First-principles data

Task: estimate the PBEsol result for zinc-blende GaP (F-43m) (remark: without LO-TO splitting).
Answer: ω_max(Γ) 357 cm^-1
Experiment gives GaP (F-43m) a highest zone-centre phonon of 367 cm⁻¹ (zinc blende, Raman spectroscopy).

Task: estimate the r2SCAN+rVV10 result for barium oxide (P4/nmm) (remark: without LO-TO splitting).
Answer: ω_max(Γ) 306 cm^-1
Experiment gives BaO (Fm-3m) a highest zone-centre phonon of 146 cm⁻¹ (infrared TO mode).

Q: What does PBE give for aluminum nitride (remark: without LO-TO splitting)?
A: The ω_max(Γ) is 706 cm^-1.
When AlN (F-43m) is measured, the highest zone-centre phonon is 646 cm⁻¹ (film, infrared spectroscopic ellipsometry).

Task: estimate the PET-OMAD-S (machine-learned potential) result for Ba₃Lu₂S₆ (I4/mmm) (remark: without LO-TO splitting).
Answer: ω_max(Γ) 349 cm^-1

Task: estimate the PET-OMat-S (machine-learned potential) result for LaCu₂In (Fm3̄m) (-3% uniaxial strain parallel to [111]) (remark: without LO-TO splitting).
Answer: ω_max(Γ) 149 cm^-1

Q: What does PBE give for HfO2 (P42/nmc) (+1% uniaxial strain along [001]) (remark: without LO-TO splitting)?
A: The ω_max(Γ) is 660 cm^-1.
Experimentally, unstrained HfO2 (P21/c) has a highest zone-centre phonon of 773 cm⁻¹ (Raman scattering).

Q: What does rVV10 give for WTiS₂Te₂ (P6̄m2) (remark: without LO-TO splitting)?
A: The ω_max(Γ) is 386 cm^-1.

Task: estimate the EAM (force field) result for Fe2CoAu (P4/mmm) (remark: without LO-TO splitting).
Answer: ω_max(Γ) 260 cm^-1

Task: estimate the MACE-MPA-0 (machine-learned potential) result for GeC₂O₆ (C222) (remark: without LO-TO splitting).
Answer: ω_max(Γ) 1123 cm^-1

Task: estimate the PBEsol result for niobium arsenide (I4₁md) (uniaxial ε_[001] = +3.6%, ε⊥ = 0) (remark: doubtful: the k-mesh, or the interpolation on it, may be too coarse; without LO-TO splitting).
Answer: ω_max(Γ) 261 cm^-1
In experiments on NbAs (I41md), the highest zone-centre phonon is 268 cm⁻¹ (at room temperature, by Raman spectroscopy, on a single crystal).

Task: estimate the LDA result for PbSiP2 (P3m1) (remark: without LO-TO splitting).
Answer: ω_max(Γ) 521 cm^-1

Q: What does PBE give for bismuth oxide (R3̄c) (remark: without LO-TO splitting)?
A: The ω_max(Γ) is 497 cm^-1.

Q: What does SevenNet-0 (machine-learned potential) give for Ge₃Sb₂Se₃Te₃ (C2/m) (remark: without LO-TO splitting)?
A: The ω_max(Γ) is 182 cm^-1.

Q: What does Stillinger-Weber (force field) give for zinc-blende mercury sulfide (remark: without LO-TO splitting)?
A: The ω_max(Γ) is 349 cm^-1.
In experiments on HgS (F-43m), the highest zone-centre phonon is 177 cm⁻¹ (film, optical spectra).

Q: What does PET-OMAD-S (machine-learned potential) give for MnP-type NiSi (Pnma) (at 15 GPa) (remark: without LO-TO splitting)?
A: The ω_max(Γ) is 444 cm^-1.
In the lab, NiSi (Pnma) shows a highest zone-centre phonon of 398 cm⁻¹ (film, Raman scattering at room temperature).

Task: estimate the PW91 result for Cd₄PTe₂Br (Pmm2) (remark: without LO-TO splitting).
Answer: ω_max(Γ) 319 cm^-1

Q: What does SevenNet-l3i5 (machine-learned potential) give for Li₄Mg₂PbSn (R3̄m) (remark: without LO-TO splitting)?
A: The ω_max(Γ) is 294 cm^-1.

Q: What does PBEsol give for rock-salt scandium phosphide (Fm3̄m) (P = 4 GPa) (remark: without LO-TO splitting)?
A: The ω_max(Γ) is 345 cm^-1.

Q: What does GFN1-xTB (tight binding) give for GeSi₃ (P3m1) (remark: without LO-TO splitting)?
A: The ω_max(Γ) is 445 cm^-1.
In experiments on Si0.75Ge0.25 (diamond-type random alloy, Fd-3m), the highest zone-centre phonon is 502 cm⁻¹ (film, 300 K, Raman scattering).

Q: What does PBE+U give for rutile-type vanadium(II) fluoride (remark: without LO-TO splitting)?
A: The ω_max(Γ) is 459 cm^-1.

Q: What does PBE give for YRu2Si2 (I4/mmm) (remark: without LO-TO splitting)?
A: The ω_max(Γ) is 389 cm^-1.

Task: estimate the r2SCAN+rVV10 result for boron nitride (P6̄m2) (under biaxial strain of -0.8% in the (0001) plane) (remark: without LO-TO splitting).
Answer: ω_max(Γ) 1412 cm^-1
Experimentally, unstrained BN (hexagonal, AA' stacking, P63/mmc) has a highest zone-centre phonon of 1367 cm⁻¹ (infrared spectroscopy).

Task: estimate the Stillinger-Weber (force field) result for Zn₂Hg₂SeSTe₂ (Pmm2) (remark: without LO-TO splitting).
Answer: ω_max(Γ) 415 cm^-1

Task: estimate the PBE result for a sheet of GaTe (+0.8% biaxial strain in its plane) (remark: without LO-TO splitting).
Answer: ω_max(Γ) 273 cm^-1

Task: estimate the TPSS result for rock-salt CaO (Fm-3m) (at 9 GPa) (remark: without LO-TO splitting).
Answer: ω_max(Γ) 329 cm^-1
Experiment gives CaO (Fm-3m) at ambient pressure a highest zone-centre phonon of 295 cm⁻¹ (infrared dielectric response).

Q: What does PBE give for CdNiS₂ (R3m) (remark: without LO-TO splitting)?
A: The ω_max(Γ) is 317 cm^-1.

Q: What does PBE give for rock-salt silver chloride (Fm3̄m) (under biaxial strain of -3% in the (110) plane) (remark: without LO-TO splitting)?
A: The ω_max(Γ) is 132 cm^-1.
When unstrained AgCl (Fm-3m) is measured, the highest zone-centre phonon is 105 cm⁻¹ (290 K, far-infrared reflection).

Task: estimate the PBEsol result for WSiAs (P4/nmm) (lattice fixed to that of NbSiAs) (remark: without LO-TO splitting).
Answer: ω_max(Γ) 443 cm^-1

Q: What does SevenNet-0 (machine-learned potential) give for Sr₂BiNbO₆ (Amm2) (remark: without LO-TO splitting)?
A: The ω_max(Γ) is 800 cm^-1.

Q: What does PBEsol give for Ag₂In₂SeS₃ (C2) (remark: without LO-TO splitting)?
A: The ω_max(Γ) is 308 cm^-1.

Q: What does PET-OMat-S (machine-learned potential) give for Au₃NbS₂Te₂ (Cmm2) (remark: doubtful: it relaxed to a cell whose proportions differ from the given one's by over 8%; without LO-TO splitting)?
A: The ω_max(Γ) is 364 cm^-1.

Q: What does PET-OMAD-S+D3(BJ) (machine-learned potential) give for InAlP₂ (P4̄m2) (remark: without LO-TO splitting)?
A: The ω_max(Γ) is 426 cm^-1.